First-principles data

LDA predicts that the (1 1 1) surface plane of YPb3 (space group Pm-3m, #221) (slab thickness = 11.3 Å) has a work function of 4.02 eV.

GGA-PBE predicts that the (11-20) surface of LaNi2Si (space group R-3m) (6.0 Å film) has a work function of 3.58 eV.

GGA-PBEsol gives a substitutional phosphorus impurity at the sulfur site in a sheet of TiSSe (sublattice concentration 1/12) a work function of 5.60 eV.

vdW-DF-cx gives the (101) surface of Ni2B (space group I4/mcm) (4.8 Å film) a work function of 5.12 eV.

r²SCAN+rVV10 gives the (110) surface of ZnSnSb2 (space group I-42d) (6.7 Å film) a work function of 4.79 eV.

r²SCAN+rVV10 gives the (11-20) surface plane of Pd2BiSb (space group P-6m2, #187) (slab thickness = 6.3 Å) a work function of 4.54 eV.

GGA-PBE gives the (11-20) surface plane of Pt2NiCuAl5 (space group P3m1, #156) (slab thickness = 6.1 Å) a work function of 4.36 eV.

r²SCAN gives the (001) surface of PtSn4 (space group Ccce) (9.6 Å film) a work function of 4.49 eV. Experimentally, PtSn4 (orthorhombic PtSn4, Ccce) has a work function of 4.7 eV (film, (010) face, photoemission secondary electron cut-off).